{"formula": "Nb-Au compound NbAu", "sg": "Pmma, #51", "xc": "HSE", "atomic volume [Å3/atom]": 17}
{"formula": "Au-In-Sn-Bi compound AuIn₂SnBi", "sg": "P3m1, #156", "xc": "OFR2", "density of electronic states g(E) within roughly 0.2 eV on either side of the Fermi level [states/eV per atom]": 0.477}
{"formula": "PbSn₂GeSe₂Te₂", "sg": "Pm, #6", "case": "+1.6% isotropic strain within the (001) plane", "xc": "r2SCAN+rVV10", "E_strain [meV/atom]": 3.351, "average in-plane stress (tensile positive) [GPa]": 1.096}
{"formula": "CdTe", "sg": "P63/mmc", "xc": "GGA-PBEsol", "θD from elastic constants [K]": 139.1, "measured": "CdTe (phase not stated): Debye temperature 158 K (low-temperature limit)"}
{"formula": "calcium tantalum niobium oxide CaTaNbO₆", "sg": "Cm, #8", "xc": "GGA-PBEsol", "total (electronic + ionic) dielectric constant": 15}
{"formula": "GeCd₂Zn₃O₆", "sg": "R3, #146", "xc": "DFT-LDA", "calculated E_gap [eV]": 1.5}
{"formula": "ScInS2", "sg": "R-3m", "xc": "DFT-LDA", "elastic constant C33 [GPa]": 122.3, "elastic constant C44 [GPa]": 33.63, "ν_VRH": 0.258, "longitudinal sound speed in the polycrystalline material [km s⁻¹]": 4.928, "polycrystalline transverse sound velocity [km s⁻¹]": 2.814, "θD from elastic constants [K]": 337.0}
{"formula": "Rb", "sg": "Im-3m", "xc": "MACE-MPA-0 (machine-learned potential)", "atomic volume [Å3/atom]": 88, "measured": "volume 88.56 Å³/atom (90 K, diffraction)"}
{"formula": "manganese antimonide MnSb₂", "sg": "I4/mcm, #140", "xc": "HSE", "lowest zone-centre optic mode frequency (negative when imaginary) [1/cm]": 38.76}
{"formula": "yttrium silver fluoride YAgF₄", "sg": "P4/mmm, #123", "xc": "HSE", "ρ [g/cm³]": 5.211, "⟨dNN⟩ [Å]": 2.334, "unit-cell edge length a [Å]": 3.827, "unit-cell edge length c [Å]": 5.933, "average of the 8 shortest interatomic distances from the Y site [Å]": 2.287}
{"formula": "Nb-W-Mo compound Nb₂WMo", "sg": "P4/mmm, #123", "xc": "MACE-MPA-0 (machine-learned potential)", "atomic volume [Å3/atom]": 17}
{"formula": "Ta-Nb-V-Al compound TaNb₃V₄Al₄", "sg": "Pmm2, #25", "xc": "GGA-PBEsol", "longitudinal sound speed in the polycrystalline material [km s⁻¹]": 6.388, "polycrystalline transverse sound velocity [km s⁻¹]": 3.474, "θD from elastic constants [K]": 465.7}
{"formula": "Mg2Cd3S3Se2", "sg": "R3m", "xc": "r²SCAN", "lowest zone-centre optic mode frequency (negative when imaginary) [1/cm]": 26.94, "mean high-frequency relative permittivity": 5.080, "directionally averaged long-wavelength refractive index": 2.254}
{"formula": "Hf-Cu-Ga compound HfCuGa", "sg": "P6̄m2, #187", "xc": "HSE", "elastic constant C33 [GPa]": 212.8, "elastic constant C44 [GPa]": 104.8, "ν_VRH": 0.224, "longitudinal sound speed in the polycrystalline material [km s⁻¹]": 4.869, "polycrystalline transverse sound velocity [km s⁻¹]": 2.905, "θD from elastic constants [K]": 377.3}
{"formula": "SnSi5", "sg": "I-4m2", "xc": "r²SCAN", "unit-cell edge length a [Å]": 3.970, "unit-cell edge length c [Å]": 16.94, "ρ [g/cm³]": 3.223, "⟨dNN⟩ [Å]": 2.408, "minimum first-shell coordination distance d_min of Sn [Å]": 2.549, "d_max from Sn to its first coordination shell [Å]": 2.549}
{"formula": "Ti-W compound Ti₂W", "sg": "I4/mmm, #139", "xc": "rMS-RPBEl", "calculated E_gap [eV]": 0.0}
{"formula": "La-Rh-Au compound LaRhAu₂", "sg": "I4/mmm, #139", "xc": "HSE", "remark": "without LO-TO splitting", "ω_max(Γ) [1/cm]": 156}
{"formula": "Ac4AsPH4Br2", "sg": "C2/m", "xc": "r²SCAN", "maximum zone-centre vibrational frequency of the computational cell [1/cm]": 997.5, "excess enthalpy over a mechanical mixture of P3̄m1 Ac₂PH₂Br and P3̄m1 Ac₂AsH₂Br [meV/atom]": 1.261}
{"formula": "Li-Ta-Ru-Sn compound LiTaRuSn", "sg": "F4̄3m, #216", "xc": "DD-r2SCANH", "calculated E_gap [eV]": 1.1}
{"formula": "KSbTe₂", "sg": "R3̄m, #166", "xc": "r²SCAN", "atomic volume [Å3/atom]": 36}
{"formula": "lanthanum zirconium arsenide LaZrAs", "sg": "P4/nmm, #129", "xc": "PET-MAD-S 1.6 (machine-learned potential)", "bulk modulus [GPa]": 63}
{"formula": "Ba-Ni-Sn compound BaNiSn₃", "sg": "I4mm, #107", "case": "-1% isotropic strain within the (001) plane", "xc": "vdW-DF-cx", "calculated E_gap [eV]": 0.0}
{"formula": "titanium sulfide Ti₂S", "sg": "P6₃/mmc, #194", "xc": "r2SCAN+SOC", "density of electronic states g(E) within roughly 0.2 eV on either side of the Fermi level [states/eV per atom]": 0.659}
{"formula": "RbLi₂PSe₃S", "sg": "Cm, #8", "xc": "r²SCAN", "directional harmonic mean hole mass ⟨1/mh*⟩⁻¹ [m_e]": 1.225, "maximum zone-centre vibrational frequency of the computational cell [1/cm]": 520.4, "excess enthalpy over a mechanical mixture of I4̄2m Li₂RbPS₄ and I4̄2m Li₂RbPSe₄ [meV/atom]": 2.534}